Calculated properties

Calculations on RbNaNpCl6 (No. 163) with HSE06 yield a theoretical lowest direct bandgap of 3.72 eV.
Calculations on In2SnSe4 (No. 12) with HSE06 yield a theoretical lowest direct bandgap of 0.83 eV, a theoretical E_gap with SO coupling of 0.12 eV and a theoretical min. direct gap (incl. SOC) of 0.80 eV.
With HSE06, we obtain for BaMg5Si3 (No. 63) a theoretical lowest direct bandgap of 0.22 eV, a theoretical E_gap with SO coupling of 0.06 eV and a theoretical min. direct gap (incl. SOC) of 0.22 eV.
With HSE06, we obtain for LiBiBr4 (No. 12) a theoretical lowest direct bandgap of 3.17 eV, a theoretical E_gap with SO coupling of 2.28 eV and a theoretical min. direct gap (incl. SOC) of 2.43 eV.
With HSE06, we obtain for Er3Ga5O12 (No. 230) (remark: 4f levels left out) a theoretical lowest direct bandgap of 5.32 eV.
Calculations on Rb2OsI2Br4 (No. 69) with r2SCAN+rVV10 yield a theoretical lowest direct bandgap of 0.34 eV and a theoretical E_gap with SO coupling of 0.32 eV.
Calculations on CsRb3Au2P2 (Pm) with HSE06 yield a theoretical lowest direct bandgap of 1.41 eV, a theoretical E_gap with SO coupling of 1.34 eV and a theoretical min. direct gap (incl. SOC) of 1.34 eV.
With r2SCAN+rVV10, we obtain for C9H10HoNO9 (No. 2) (remark: 4f levels left out) a theoretical lowest direct bandgap of 2.96 eV.
With HSE06, we obtain for Ba2HgF8 (No. 71) a theoretical lowest direct bandgap of 0.27 eV.
Calculations on PaOCl (No. 166) with r2SCAN+rVV10 yield a theoretical lowest direct bandgap of 0.20 eV and a theoretical E_gap with SO coupling of 0.17 eV.
With HSE06, we obtain for AgSbS2 (No. 11) a theoretical lowest direct bandgap of 1.70 eV, a theoretical E_gap with SO coupling of 1.42 eV and a theoretical min. direct gap (incl. SOC) of 1.67 eV. Experiment gives AgSbS2 (miargyrite, monoclinic, Cc) a band gap of 1.72 eV (powder, diffuse reflectance spectroscopy).
With HSE06, we obtain for MgNiVO(PO4)2 (No. 62) a theoretical lowest direct bandgap of 3.65 eV.
With HSE06, we obtain for RbLiSi2O5 (No. 4) a theoretical lowest direct bandgap of 6.69 eV and a theoretical E_gap with SO coupling of 6.61 eV.
Calculations on SbOF3 (No. 63) with HSE06 yield a theoretical lowest direct bandgap of 3.66 eV, a theoretical E_gap with SO coupling of 3.64 eV and a theoretical min. direct gap (incl. SOC) of 3.67 eV.
With HSE06, we obtain for NiTh(PO4)2 (No. 164) a theoretical lowest direct bandgap of 6.01 eV and a theoretical E_gap with SO coupling of 5.97 eV.
With HSE06, we obtain for Rb2KLiBr4 (No. 74) a theoretical lowest direct bandgap of 5.36 eV, a theoretical E_gap with SO coupling of 5.19 eV and a theoretical min. direct gap (incl. SOC) of 5.19 eV.
Calculations on Pb2GdSbO6 (No. 12) with HSE06 yield a theoretical lowest direct bandgap of 3.44 eV and a theoretical E_gap with SO coupling of 2.97 eV.
With HSE06, we obtain for MnCrSbF6 (No. 15) a theoretical lowest direct bandgap of 2.36 eV and a theoretical E_gap with SO coupling of 2.27 eV.
With HSE06, we obtain for Cs2KAsO4 (P21/m) a theoretical lowest direct bandgap of 5.47 eV and a theoretical E_gap with SO coupling of 5.43 eV.
Calculations on gratonite Pb9As4S15 with HSE06 yield a theoretical lowest direct bandgap of 2.28 eV, a theoretical E_gap with SO coupling of 1.93 eV and a theoretical min. direct gap (incl. SOC) of 2.04 eV. Measurements on it find a band gap of 1.59 eV (gratonite, powder, diffuse reflectance spectroscopy) and a band gap of 1.6 eV (gratonite).
With HSE06, we obtain for RbKCoO3 (No. 11) a theoretical lowest direct bandgap of 2.30 eV.
With HSE06, we obtain for ZnTa2O6 (No. 12) a theoretical lowest direct bandgap of 5.73 eV, a theoretical E_gap with SO coupling of 5.61 eV and a theoretical min. direct gap (incl. SOC) of 5.70 eV. In experiments on ZnTa2O6 (Pbcn), the band gap is 4.36 eV.
Calculations on HfGeO4 (I41/amd) with HSE06 yield a theoretical lowest direct bandgap of 6.26 eV, a theoretical E_gap with SO coupling of 6.26 eV and a theoretical min. direct gap (incl. SOC) of 6.26 eV.
Calculations on YScBr6 (No. 5) with HSE06 yield a theoretical lowest direct bandgap of 4.32 eV, a theoretical E_gap with SO coupling of 4.16 eV and a theoretical min. direct gap (incl. SOC) of 4.27 eV.
With HSE06, we obtain for Li8SbS6 (No. 148) a theoretical lowest direct bandgap of 0.72 eV and a theoretical E_gap with SO coupling of 0.55 eV.
Calculations on Na2UW2O10 (No. 2) with HSE06 yield a theoretical lowest direct bandgap of 4.13 eV, a theoretical E_gap with SO coupling of 3.83 eV and a theoretical min. direct gap (incl. SOC) of 3.83 eV.
Calculations on Na3LiZn2H8 (No. 164) with HSE06 yield a theoretical lowest direct bandgap of 5.29 eV and a theoretical E_gap with SO coupling of 5.06 eV.
Calculations on Rb2NiI5 (I4mm) with HSE06 yield a theoretical lowest direct bandgap of 0.23 eV.
Calculations on VSbF5 (C2/c) with r2SCAN+U yield a theoretical lowest direct bandgap of 1.25 eV and a theoretical E_gap with SO coupling of 1.20 eV.
With HSE06, we obtain for KSrAsO4·8H2O (No. 109) a theoretical lowest direct bandgap of 6.34 eV and a theoretical E_gap with SO coupling of 6.34 eV.
Calculations on Cs2MnPdBr6 (No. 225) with HSE06 yield a theoretical lowest direct bandgap of 1.41 eV.
With HSE06, we obtain for Tl2TcI2Br4 (C2/m) a theoretical lowest direct bandgap of 2.12 eV.